HP-clinoenstatite MgSiO3, -2.25% biaxial strain in the (001) plane / hybrid DFT (HSE06) / calculated bandgap energy 6.7 eV; vs experiment: unstrained MgSiO3 (enstatite, Pbca): band gap 8.8 eV (300 K, normal-incidence specular reflectance)
tetragonal TaV2Ga (space group P4/mmm, no. 123) / DFT-PBEsol / electrical resistivity at 300 K 27 μΩ·cm
Rh2CuAl3 (space group P3m1) / DFT-PBEsol / basal-plane ρλ 9.269 10⁻¹⁶ Ω m² / Poisson's ratio from the Hill-averaged bulk and shear moduli 0.282 / polycrystalline P-wave velocity 6.008 km s⁻¹ / isotropic aggregate V_S 3.311 km s⁻¹ / elastic Debye temperature θ_D 456.7 K
InGaPSb (space group R3m), +2.4% uniaxial strain along [0001] / r2SCAN+rVV10 / V/N 27 A^3/atom
tetragonal CsAgC2 (space group P4_2/mmc, no. 131) / hybrid DFT (HSE06) / calculated bandgap energy 3.5 eV
tetragonal TiV2CN2 (space group I4mm, no. 107) / DFT (r2SCAN) / V/N 9 A^3/atom
orthorhombic Nb4W3Al (space group Pmmm, no. 47) / DFT-PBEsol / elastic Debye temperature θ_D 316.6 K
Zr2Pt2GaSb (space group I-42d), +0.8% uniaxial strain along [110] / DFT-PBEsol / V/N 20 A^3/atom
ZnS (space group P3m1), -2% biaxial strain in the (11-20) plane / DFT-PBEsol (remark: without LO-TO splitting) / ω_max(Γ) 350 cm-1; vs experiment: unstrained ZnS (F-43m): highest zone-centre phonon 278 cm⁻¹ (at 16 K, by Raman scattering)
cubic Ni3Co (space group Pm-3m, no. 221), on the lattice of Ni3Sn / PBEsol+DMFT / calculated bandgap energy 0.0 eV
cubic NbVMn2 (space group Fm-3m, no. 225) / DFT-PBEsol / K_0 249 GPa
monoclinic YScGe2O7 (space group C2, no. 5) / SevenNet-0+D3(BJ) (machine-learned potential) / ΔH_f -2.7 eV/atom